DFT results

Calculations on MgAlGe (P4/nmm) with DFT (r2SCAN) yield a calculated band gap of 0.00 eV.
Calculations on B4SeS3 (R-3m) with DD-r²SCANH with spin-orbit coupling yield a calculated band gap of 3.54 eV.
Calculations on PbTe (Pm-3m) with hybrid DFT (HSE06) yield a calculated band gap of 0.00 eV. In the lab, PbTe (Fm-3m) shows a band gap of 0.29 eV (powder, diffuse reflectance).
With hybrid DFT (HSE06), we obtain for rhombohedral CdBiTlSe₃ (R3m, rhombohedral) a calculated band gap of 1.12 eV.
Calculations on hexagonal Tc₂N (P6₃/mmc, hexagonal) with DFT (PBEsol) yield a calculated band gap of 0.00 eV.
With hybrid DFT (HSE06), we obtain for Ba2PmNbO6 (I4/m) (remark: 4f levels left out) a calculated band gap of 4.65 eV.
Calculations on monoclinic GaNa₃TeO₆ (C2, monoclinic) with DFT (r2SCAN) yield a calculated band gap of 3.39 eV.
With hybrid DFT (HSE06), we obtain for rhombohedral CsGeF₃ (R3m, rhombohedral) a calculated band gap of 4.90 eV.
Calculations on TiVO4 (P212121) with hybrid DFT (HSE06) yield a calculated band gap of 2.09 eV.
Calculations on RbFe2F6 (Imma) with r²SCAN+U yield a calculated band gap of 0.81 eV.
Calculations on monoclinic TlH₅P₂O₈ (C2/c, monoclinic) with hybrid DFT (HSE06) yield a calculated band gap of 6.74 eV.
Calculations on LaSI (P21/c) with hybrid DFT (HSE06) yield a calculated band gap of 3.16 eV.
With hybrid DFT (HSE06), we obtain for cubic lithium aluminum disulfide (F-43m, cubic) a calculated band gap of 1.21 eV.
With hybrid DFT (HSE06), we obtain for AgAuBr4 (P21/c) a calculated band gap of 1.35 eV.
With HSEsol, we obtain for monoclinic La₂IBr₂ (C2/m, monoclinic) a calculated band gap of 0.54 eV.
Calculations on vacancy-ordered double perovskite rubidium hexaiodopalladate with DFT (PBE) yield a calculated band gap of 0.00 eV.
Calculations on trigonal Bi₂Ge₂TeSe₂S₂ (P-3m1, trigonal) with HSE06 with spin-orbit coupling yield a calculated band gap of 0.59 eV.
With DFT (PBE), we obtain for orthorhombic bismuth oxide (Pnma, orthorhombic) a calculated band gap of 1.91 eV. In experiments on Bi2O3 (α), the band gap is 2.85 eV (indirect).
Calculations on orthorhombic In₂BaTe₄ (Cccm, orthorhombic) with hybrid DFT (HSE06) yield a calculated band gap of 1.67 eV.
Calculations on tetragonal BiMgK (P4/nmm, tetragonal) with HSE06 with spin-orbit coupling yield a calculated band gap of 0.37 eV. Experimentally, BiMgK (P4/nmm) has a band gap of 0.02 eV (single crystal, 5.2 K, scanning tunnelling spectroscopy).
Calculations on monoclinic TcIrFe₂O₈ (P2, monoclinic) with hybrid DFT (HSE06) yield a calculated band gap of 0.30 eV.
With DD-r²SCANH with spin-orbit coupling, we obtain for chalcopyrite copper gallium sulfide a calculated band gap of 2.24 eV. In the lab, it shows a band gap of 2.46 eV (single crystal, 110 K, direct, A transition, E parallel c, stoichiometric yellow crystal, reflection).
Calculations on BaCrF6 (R-3m) with DFT (PBE) yield a calculated band gap of 0.00 eV.
Calculations on tetragonal Be₄Pt₈Ca (I4/mmm, tetragonal) with DFT (PBE) yield a calculated band gap of 0.00 eV.